DFT results

- Cs2Ni3S4 (Fmmm): HSE06 hybrid DFT computed Eg^dir 2.81 eV
- ordered Sr0.5Ca0.5ClF (P4/nmm): HSE06 hybrid DFT computed Eg^dir 6.95 eV
- As2F12Pd (P-1): HSE06 hybrid DFT computed Eg^dir 4.30 eV
- Sn2H3CPO3Cl2 (P-1): r²SCAN+rVV10 computed Eg^dir 3.91 eV
- Fe3O2(O2)3 (R-3m): HSE06 hybrid DFT computed Eg^dir 0.07 eV, density ρ 4.13 g/cm^3, energy relative to the most stable decomposition products 361 meV per atom
- Li3Ca2SbO6 (C2/m): HSE06 hybrid DFT computed Eg^dir 5.07 eV, computed energy gap including spin-orbit interaction 5.03 eV
- CsCu2P (I41/amd): HSE06 hybrid DFT computed Eg^dir 1.84 eV, computed energy gap including spin-orbit interaction 1.82 eV
- ordered Sr0.25Ca0.75O (Pm-3m): HSE06 hybrid DFT computed Eg^dir 5.02 eV, computed energy gap including spin-orbit interaction 4.98 eV
- K-struvite (KMgPO4·6H2O): r2SCAN meta-GGA computed Eg^dir 5.40 eV
- FeTaTe3 (P21/m): HSE06 hybrid DFT computed Eg^dir 0.47 eV
- MnGa2Se4 (I-4): HSE06 hybrid DFT computed Eg^dir 2.76 eV; vs measured: band gap = 2.67 eV (defective chalcopyrite, single crystal, 0 K, temperature-dependent optical absorption)
- Mg2MnTa2O8 (C2/c): r²SCAN+U computed Eg^dir 3.47 eV
- Gd3AlO6 (Cmc21): HSE06 hybrid DFT computed Eg^dir 5.93 eV
- CuDy2RbSe4 (Cmcm): HSE06 hybrid DFT (remark: 4f levels left out) computed Eg^dir 1.95 eV
- LiBaH3 (Pm-3m): HSE06 hybrid DFT computed Eg^dir 3.65 eV
- GaKTe2 (I-42d): HSE06 hybrid DFT computed Eg^dir 2.13 eV